KLiSi2O5 (P21) / r2SCAN / calculated bandgap energy 5.55 eV
Lu(BF4)F2 (Pbca) / HSE06 / calculated bandgap energy 9.88 eV
Li2BeGeO4 (Pc) / r2SCAN / calculated bandgap energy 5.46 eV
Mg2PbBi2 (P-3m1) / HSE06 / calculated bandgap energy 0.66 eV
Cs2MgSnCl6 (Fm-3m) / HSE06 / calculated bandgap energy 3.88 eV
Ba2Tl3Ga (Cm) / r2SCAN / calculated bandgap energy 0.00 eV
Hg2Mo2O7 (P-1) / HSE06 / calculated bandgap energy 2.67 eV
BaPt2O4 (P-1) / r2SCAN / calculated bandgap energy 0.00 eV
Sc2SCl2 (P-3m1) / r²SCAN+rVV10 / calculated bandgap energy 0.00 eV
KGe3TaO9 (P-6c2) / HSE06 / calculated bandgap energy 5.56 eV
Cs2HfF6 (Fm-3m) / r2SCAN / calculated bandgap energy 8.30 eV
LiAlF4 (I-4m2) / r2SCAN / calculated bandgap energy 8.49 eV
In3ICl2 (C2/m) / r²SCAN+rVV10 / calculated bandgap energy 1.19 eV
Na2LiVO4 (I-4) / r2SCAN / calculated bandgap energy 4.29 eV
MgZnGa (Pnma) / r2SCAN / calculated bandgap energy 0.00 eV
Cs2(N3)Cl (I4/mmm) / HSE06 / calculated bandgap energy 5.37 eV
K2ZnOS (Ima2) / HSE06 / calculated bandgap energy 3.60 eV
Ge3Se2Br2 (Cm) / HSE06 / calculated bandgap energy 1.23 eV
RbCdAs3O6 (Ama2) / GW (G0W0@r²SCAN) / calculated bandgap energy 4.87 eV
Bi5CuS8 (C2/m) / HSE06 / calculated bandgap energy 0.49 eV
Pr3TiSb5 (P6_3/mcm) / r²SCAN+rVV10 (remark: 4f levels left out) / calculated bandgap energy 0.00 eV
PO2 (R3), spin-paired calculation / HSE06 / calculated bandgap energy 6.68 eV
BiIrBr6 (R3) / optB86b-vdW / calculated bandgap energy 1.56 eV
CoPtCu2Au7O2 (P3m1) / r²SCAN+rVV10 / calculated bandgap energy 0.00 eV
Y4Ga2Te3 (P-3m1) / r²SCAN+rVV10 / calculated bandgap energy 0.00 eV
CsTlO(CO3) (P-6) / DD-r²SCANH with spin-orbit coupling / calculated bandgap energy 2.62 eV
RbSnBr3 (Pmc2_1) / HSE06 / calculated bandgap energy 1.76 eV
CuSH (R3m) / HSE06 / calculated bandgap energy 2.12 eV
KSnAs (P6_3mc) / DD-r²SCANH with spin-orbit coupling / calculated bandgap energy 1.37 eV [experiment: band gap 0.65 eV (powder, diffuse reflectance)]
Rb2AlH5 (P4/mmm) / HSE06 / calculated bandgap energy 3.24 eV
Sr2CoMoO6 (P-1) / r²SCAN+U / calculated bandgap energy 1.85 eV
Ti2NiN (Cmcm) / r2SCAN / calculated bandgap energy 0.00 eV